DFT results

TiLaO2S (No. 123) by r²SCAN => mean density of states in a window of roughly ±0.2 eV centred on EF 0.373 states/eV per atom
Sn4PbSe5 (No. 139), -0.8% biaxial strain in the (001) plane by optB88-vdW => volume 28.7 Å³ per atom
TiSi5C6 (No. 157) by PET-OMat-S (machine-learned potential) => ΔHf -0.18 eV/atom
Al4Te2SeS (No. 6), +1% biaxial strain in the (100) plane by LDA => electron effective mass m* 0.57 m_0
PtCo (No. 221) by PBE (remark: without LO-TO splitting) => top zone-centre optical mode 195 cm-1
RuHfSr2O6 (No. 123), +3% biaxial strain in the (110) plane by PBE => unit cell dimension a 5.770 Å, c-axis lattice parameter 4.178 Å, mass density 6.580 g cm⁻³, average distance from each atom to its closest neighbor 2.197 Å, d_min(Ru–first shell) 1.960 Å, distance from ruthenium to the furthest atom in its first coordination sphere 2.089 Å
Fe3P2O10 (No. 12), +2% uniaxial strain along [100] by PBE => magnetic moment per atom 0.79 μB/atom
2H-SnS2, +3.6% shear strain between [1-100] and [0001] by PBE+D3(BJ) (remark: without LO-TO splitting) => top zone-centre optical mode 335 cm-1 [experimental value: unstrained SnS2 (P-3m1): highest zone-centre phonon = 339 cm⁻¹ (single crystal, room-temperature far-infrared reflectivity)]
CsCl-type CsBr by LDA => volume 35.2 Å³ per atom
RhFe2O4 (No. 227) by PBE+U => ΔHf -1.24 eV/atom
NiPb3P4 (I-42m), +2% biaxial strain in the (100) plane, other dimensions held by PBE => mean density of states in a window of roughly ±0.2 eV centred on EF 0.327 states/eV per atom, E_strain 7.301 meV/atom, mean biaxial stress (tension positive) 2.104 GPa
Ti8C5 (R-3m), -2.4% biaxial strain in the (0001) plane by PBE => volume 12.0 Å³ per atom
δ1-MoN by PBEsol => mass density 9.211 g cm⁻³, average distance from each atom to its closest neighbor 2.167 Å, unit cell dimension a 2.846 Å, c-axis lattice parameter 2.826 Å, min. NN distance for Mo 2.167 Å [experimental value: a = 2.87, c = 2.81 Å (Bh); MoN (hexagonal): density = 9.18 g/cm³ (theoretical density)]
rhombohedral GeSb2Te4 by LDA (remark: doubtful: the gap is so narrow that the bands may be crossed or inverted) => computed lowest direct bandgap 0.070 eV
Ag2Cu3 (R-3m) by PBEsol => volume 13.7 Å³ per atom
Fe2KP2 (No. 139) by PBE (remark: doubtful: it includes the strain energy of another functional's geometry) => ΔHf -0.48 eV/atom
Ba2ZrTiO6 (P4/mmm) by HSEsol => computed energy gap 3.07 eV [experimental value: Ba2ZrTiO6 (alloy, Pm-3m): band gap = 3.3 eV (diffuse reflectance)]
TaV (Cmmm) by WC => mean density of states in a window of roughly ±0.2 eV centred on EF 1.712 states/eV per atom, Fermi-surface average of vF 3.891 10⁵ m/s
SiSn (Pmma), -3.6% biaxial strain in the (100) plane by vdW-DF-C09 => computed energy gap 0.00 eV
Sn3Ge4Te7 (C2/m), -1.5% biaxial strain in the (010) plane by r²SCAN => E_strain 4.707 meV/atom, mean biaxial stress (tension positive) -1.711 GPa
TaSbO5 (No. 107) by rSCAN => computed lowest direct bandgap 2.563 eV
Nb4N5 (No. 87), -1.5% biaxial strain in the (100) plane by PBE => c-axis lattice parameter 4.226 Å, mass density 7.359 g cm⁻³, average distance from each atom to its closest neighbor 2.095 Å, d_min(N–first shell) 2.065 Å, distance from nitrogen to the furthest atom in its first coordination sphere 2.228 Å, strain perpendicular to the (100) plane 0.793 % [experimental value: unstrained Nb4N5 (I4/m): a = 6.853, c = 4.27 Å (powder)]
NbAlBa2O6 (No. 123) by PBEsol (remark: doubtful: the gap is so narrow that the bands may be inverted) => orientationally averaged effective hole mass (harmonic average) 1.323 m_0
Zr3N2 (R-3c), -1% biaxial strain in the (10-10) plane by PBEsol => mean density of states in a window of roughly ±0.2 eV centred on EF 0.407 states/eV per atom, E_strain 3.972 meV/atom, mean biaxial stress (tension positive) -4.349 GPa
RuRe (No. 221) by PBEsol => mass density 16.77 g cm⁻³, average distance from each atom to its closest neighbor 2.644 Å, unit cell dimension a 3.053 Å, min. NN distance for Ru 2.644 Å
Zr2HfSiO8 (No. 115) by MACE-MPA-0 (machine-learned potential) => volume 11.1 Å³ per atom
Ta2AsP (Imm2), +1% uniaxial strain along [010], other dimensions held by PBE => mean density of states in a window of roughly ±0.2 eV centred on EF 0.142 states/eV per atom, E_strain 1.477 meV/atom, uniaxial stress σ (positive in tension) 3.028 GPa
cubic antiperovskite Na3OI, -1.2% biaxial strain in the (001) plane by GW (G₀W₀@PBE) => computed lowest direct bandgap 3.284 eV
NbSe2, two-dimensional (2D) nanosheet, +2% uniaxial strain along a shortest lattice vector, other dimensions held by SCAN => mean density of states in a window of roughly ±0.2 eV centred on EF 0.909 states/eV per atom
In3GaSb4 (P-43m) by PBEsol => mass density 5.649 g cm⁻³, average distance from each atom to its closest neighbor 2.732 Å, unit cell dimension a 6.422 Å, mean Sb-site bond distance (CN = 4) 2.782 Å
Zn2VGe (No. 123) by PBEsol => mass density 7.676 g cm⁻³, average distance from each atom to its closest neighbor 2.632 Å, unit cell dimension a 3.722 Å, c-axis lattice parameter 3.972 Å, mean V-site bond distance (CN = 12) 2.692 Å
LiNdOS (No. 129) by MACE-MPA-0 (machine-learned potential) => bulk modulus 77 GPa